We ran r²SCAN on rhombohedral Mn<sub>2</sub>CrGeS<sub>6</sub> (R3) ([0001] axis strained by +4.5%, remaining dimensions unchanged) and found that its magnetic moment is 1.01 μB per atom. When tetragonal ordered Hf<sub>0.8</sub>Zr<sub>0.2</sub>Mn (P4/mmm) (in the ferromagnetic phase) is calculated with WC, the magnetic moment is 0.31 μB per atom. When monoclinic Cu<sub>2</sub>MnSiS<sub>3</sub>Se (Cm) (under 7.5 GPa) is calculated with WC, the magnetic moment is 0.62 μB per atom. We ran optPBE-vdW on Y3MnAl3Si2 (P-62m) and found that its magnetic moment is 0.20 μB per atom. When monoclinic Ti<sub>2</sub>ZrMoSe<sub>8</sub> (C2/m) is calculated with r2SCAN+rVV10, the magnetic moment is 0.18 μB per atom. We ran HSE06 on tetragonal DyMoO<sub>4</sub> (I4<sub>1</sub>/amd) and found that its magnetic moment is 0.67 μB per atom. When hexagonal Co<sub>2</sub>B (P6<sub>3</sub>/mmc) is calculated with r²SCAN, the magnetic moment is 0.83 μB per atom. In the lab, Co2B (I4/mcm) shows a saturation moment per atom of 0.5222 μB (single crystal, easy-axis spontaneous magnetization from Arrott-Belov plots). We ran GGA-PBEsol on rhombohedral K<sub>2</sub>MnGeF<sub>6</sub> (R-3) (↑↑↓) and found that its magnetic moment is 0.17 μB per atom. When monoclinic NiAl<sub>2</sub>S<sub>4</sub> (C2/m) is calculated with MGGAC, the magnetic moment is 0.00 μB per atom. When rhombohedral V<sub>3</sub>Cr<sub>3</sub>RhGa (R3) (at the lattice parameters of V<sub>3</sub>Mo<sub>3</sub>RhGa) is calculated with optB86b-vdW (remark: doubtful), the magnetic moment is 0.31 μB per atom. We ran r2SCAN+rVV10 on CoPtNi6 (P-6m2) and found that its magnetic moment is 0.86 μB per atom. When FeCoAl2 (P4/mmm) is calculated with PBEsol+SOC, the magnetic moment is 0.12 μB per atom.